According to PET-MAD-S 1.6 (machine-learned potential), titania(B) (C2/m, No. 12) has a volume of 11.9 Å³ per atom. In experiments on TiO2 (P42/mnm), the volume is 10.38 Å³/atom (diffraction).

At the GGA-PBE level, TiNbN2 (P4/mmm) (+1.5% biaxial strain in the (001) plane) shows a lattice constant a of 3.120 Å, a lattice constant c of 4.298 Å, a density of 6.697 g/cm³, a mean distance to the nearest neighbour of 2.149 Å, a shortest distance from Ti to its first shell of neighbours of 2.149 Å and a longest distance from Ti to its first shell of neighbours of 2.206 Å.

According to r²SCAN, Mg₅O₇Zn₂ (C2/m, No. 12) has a hole mass (harmonic mean over directions) of 1.578 m_e.

At the GGA-PBEsol level, FeNi₃ (R3̄m, No. 166) (+2% biaxial strain in the (0001) plane, other dimensions held) shows a net moment of 1.10 μB per atom. As measured, unstrained FeNi3 (Cu3Au type, Pm-3m) has a saturation moment per atom of 1.2 μB (ordered, approximate).

According to rigid-ion Morse (force field), Mg₅O₈Zn₃ (R3m, No. 160) (+1% biaxial strain in the (0001) plane) has a volume of 9.6 Å³ per atom.

According to PBE+D3(BJ), MoSe₃TaTe (P3m1, No. 156) has a volume of 21.6 Å³ per atom.

According to r²SCAN, tellurium-I (remark: without LO-TO splitting) has a top optical phonon of 142 cm⁻¹. In the lab, Te (P3221) shows a highest zone-centre phonon of 142 cm⁻¹ (Raman).

At the PET-MAD-S 1.6 (machine-learned potential) level, GaN₂Y (P3m1, No. 156) (remark: without LO-TO splitting) shows a top optical phonon of 664 cm⁻¹.

At the vdW-DF-cx level, AgAlClP (R3m, No. 160) shows a computed band gap of 0.00 eV.

At the rVV10 level, skippenite (Bi₂Se₂Te) (R3̄m, No. 166) shows an elastic constant C33 of 45.60 GPa and an elastic constant C44 of 26.54 GPa.

According to GGA-PBEsol, Ge₂SeTe (P4/mmm, No. 123) (at 0.5 GPa) has a volume of 23.4 Å³ per atom.

According to GGA-PBE, GaAl2BN4 (P3m1) has a hole mass (harmonic mean over directions) of 0.754 m_e, a shear modulus (Hill average) of 73.69 GPa, a Young's modulus (Hill average) of 197.6 GPa, an elastic constant C11 of 292.6 GPa and an elastic constant C12 of 208.2 GPa.